First-principles data

formula & symmetry & case & functional & remark & result & experiment \\
\hline
AsB5N3P & Imm2, no. 44 & under an applied pressure of 8 GPa & r2SCAN & - & distance from boron to the furthest atom in its first coordination sphere 1.919 Å; volumetric change -2.972 % & - \\
AuTi2W & Ama2, no. 40 & - & PBEsol & - & intrinsic resistivity at 300 K 72 μΩ-cm & - \\
Au2Se3Ti & Imm2, no. 44 & - & mTASK & - & computed direct gap E_g,dir 1.070 eV & - \\
Heusler Co2MnSb & Fm-3m & at 1.5 GPa & r2SCAN & without LO-TO splitting & ω_max(Γ) 244 cm-1 & - \\
double perovskite barium lutetium tantalate & - & - & HISS+SOC & without LO-TO splitting & ω_max(Γ) 862 cm-1 & - \\
α-copper indium diselenide & - & uniaxial strain ∥ [110]: -0.8% & r2SCAN & - & lattice constant a 5.780 Å; c 11.73 Å; theoretical density 5.700 g/cm3; average nearest-neighbor distance ⟨d_NN⟩ 2.469 Å; shortest Cu nearest-neighbour distance 2.419 Å; distance from copper to the furthest atom in its first coordination sphere 2.421 Å & unstrained CuInSe2 (chalcopyrite, I-42d): a = 5.78, c = 11.6 Å (300 K), density 5.77 g/cm³ \\
AgCo2Ni3 & P4/mmm, no. 123 & (001) in-plane biaxial strain of -1.5% & MGGAC & - & electronic DOS in a window of about ±0.2 eV centered on the Fermi energy 0.838 states/eV per atom; spin polarization P close to the Fermi level -68.22 %; maximum local spin moment 2.022 μB & - \\
TaNbNi2 & P4/mmm & - & PBEsol & - & mean atomic volume 14 Å3/atom & - \\
Be3F4H4Mg & C2, no. 5 & - & PBEsol & - & maximum zone-centre phonon frequency ω_max of the modelled cell 2044 cm-1 & - \\
hexagonal cadmium telluride & - & - & r2SCAN+D3(BJ) & - & computed bandgap 1.3 eV & CdTe (P63mc): band gap 1.47 eV (film, UV-Vis absorption) \\
Al3BN3P & P3m1, no. 156 & - & optB88-vdW & - & mean atomic volume 11 Å3/atom & - \\
TiRhPtIn & I-4m2 & - & PBEsol & doubtful & unscreened plasma energy in the basal plane 1.730 eV; basal-plane resistivity scaling figure of merit (ρ_0λ) 51.31 10⁻¹⁶ Ω m² & - \\